DFT results

r2SCAN+D3(BJ) gives Ba5V4O15 (space group P-3m1) (remark: without LO-TO splitting) an ω_max(Γ) of 885 1/cm.
PBEsol predicts that SrCO₃ (space group R3m) (remark: without LO-TO splitting) has an ω_max(Γ) of 1428 1/cm. Experimentally, SrCO3 (Pnma) has a highest zone-centre phonon of 1546 cm⁻¹ (298 K, Raman spectroscopy).
r²SCAN predicts that Mg3RhGa2 (space group Immm) (-2% uniaxial strain along [100]) (remark: without LO-TO splitting) has an ω_max(Γ) of 298 1/cm.
MACE-MPA-0 (machine-learned potential) predicts that MgCdHg2S4 (space group Cm) (remark: without LO-TO splitting) has an ω_max(Γ) of 306 1/cm.
PBEsol predicts that Sc₂ZnGeO₆ (space group R3̄) (remark: without LO-TO splitting) has an ω_max(Γ) of 681 1/cm.
r²SCAN predicts that ordered Mg₀.₂₅Cd₀.₇₅Se₀.₂₅Te₀.₇₅ (space group P3m1) (+1.5% [112̄0] uniaxial strain, lateral dimensions fixed) (remark: without LO-TO splitting) has an ω_max(Γ) of 258 1/cm.
PET-MAD-S 1.6 (machine-learned potential) predicts that Li₂O (space group P4₂/mnm) (remark: without LO-TO splitting) has an ω_max(Γ) of 735 1/cm. Measurements on Li2O (antifluorite, Fm-3m) find a highest zone-centre phonon of 520 cm⁻¹ (powder, Raman spectroscopy).
r²SCAN gives TaP (space group I4₁md) (remark: without LO-TO splitting) an ω_max(Γ) of 412 1/cm. In experiments on it, the highest zone-centre phonon is 411 cm⁻¹ (single crystal, Raman at room temperature).